dimolybdenum nitride (space group P4<sub>2</sub>/mnm)
functional: GGA-PBEsol
remark: without LO-TO splitting
highest optical phonon frequency at Γ: 662 1/cm

theta-tantalum(III) nitride (space group P-6m2)
functional: GGA-PBEsol
remark: without LO-TO splitting
highest optical phonon frequency at Γ: 555 1/cm

RuCuAl<sub>4</sub> (space group I422)
functional: PET-OMAD-S (machine-learned potential)
remark: without LO-TO splitting
highest optical phonon frequency at Γ: 364 1/cm

fluorite-type strontium difluoride
functional: PET-OMAD-S (machine-learned potential)
remark: without LO-TO splitting
highest optical phonon frequency at Γ: 280 1/cm
experiment: highest zone-centre phonon = 383 cm⁻¹ (fluorite, 300 K)

TiCu<sub>2</sub>Al (space group P4mm)
functional: PET-OMAD-S (machine-learned potential)
remark: without LO-TO splitting
highest optical phonon frequency at Γ: 300 1/cm

L12 Pt3Ag (space group Pm-3m)
functional: r²SCAN
remark: without LO-TO splitting
highest optical phonon frequency at Γ: 198 1/cm

rock-salt PbSe (space group Fm-3m)
functional: LDA
remark: without LO-TO splitting
highest optical phonon frequency at Γ: 65 1/cm
experiment: zone-centre TO phonon = 44 cm⁻¹ (300 K)

Y2C (space group R-3m), +1.5% uniaxial strain along [0001]
functional: PET-OMat-S (machine-learned potential)
remark: without LO-TO splitting
highest optical phonon frequency at Γ: 375 1/cm

HInO<sub>2</sub> (space group Pmn2<sub>1</sub>)
functional: GGA-PBEsol
remark: doubtful; without LO-TO splitting
highest optical phonon frequency at Γ: 1857 1/cm

rock-salt NaF (space group Fm-3m)
functional: GGA-PBEsol
remark: without LO-TO splitting
highest optical phonon frequency at Γ: 248 1/cm
experiment: highest zone-centre phonon = 250.5 cm⁻¹

layered lithium cobalt dioxide
functional: GGA-PBE
remark: without LO-TO splitting
highest optical phonon frequency at Γ: 570 1/cm
experiment: highest zone-centre phonon = 595 cm⁻¹ (rhombohedral layered, Raman spectroscopy)

lead metaantimonate (space group P-31m)
functional: GGA-PBEsol
remark: without LO-TO splitting
highest optical phonon frequency at Γ: 640 1/cm

fluorite-type barium dichloride
functional: GGA-PBEsol
remark: without LO-TO splitting
highest optical phonon frequency at Γ: 163 1/cm

SnMoSe4 (space group I-4)
functional: PET-OMAD-S (machine-learned potential)
remark: without LO-TO splitting
highest optical phonon frequency at Γ: 325 1/cm

D022 titanium trialuminide, under an applied pressure of 9 GPa
functional: GGA-PBE
remark: without LO-TO splitting
highest optical phonon frequency at Γ: 381 1/cm

sederholmite (nickel monoselenide)
functional: GGA-PBEsol
remark: without LO-TO splitting
highest optical phonon frequency at Γ: 232 1/cm

Ta<sub>2</sub>VNbC<sub>2</sub> (space group P3m1)
functional: GGA-PBEsol
remark: without LO-TO splitting
highest optical phonon frequency at Γ: 676 1/cm

NiRhAl (space group P3m1)
functional: MACE-MPA-0 (machine-learned potential)
remark: without LO-TO splitting
highest optical phonon frequency at Γ: 339 1/cm

B1 tantalum(IV) carbide, +1.6% (001) biaxial strain
functional: GGA-PBEsol
remark: without LO-TO splitting
highest optical phonon frequency at Γ: 583 1/cm

L12 ScGa<sub>3</sub>, -1.5% (111) biaxial strain
functional: GGA-PBEsol
remark: without LO-TO splitting
highest optical phonon frequency at Γ: 269 1/cm

IrCuIn<sub>2</sub> (space group P4/mmm)
functional: PET-OMAD-S (machine-learned potential)
remark: without LO-TO splitting
highest optical phonon frequency at Γ: 198 1/cm

Janus SnSSe (space group P3m1), +3% biaxial strain in the (0001) plane
functional: PBE+D3(BJ)
remark: without LO-TO splitting
highest optical phonon frequency at Γ: 285 1/cm

B1 calcium monoselenide, +2% (001) biaxial strain
functional: GGA-PBEsol
remark: without LO-TO splitting
highest optical phonon frequency at Γ: 193 1/cm
experiment: unstrained CaSe (Fm-3m): highest zone-centre phonon = 168 cm⁻¹ (single crystal, infrared reflection)

fluorite-type nickel disilicide, under an applied pressure of 2 GPa
functional: GGA-PBEsol
remark: without LO-TO splitting
highest optical phonon frequency at Γ: 338 1/cm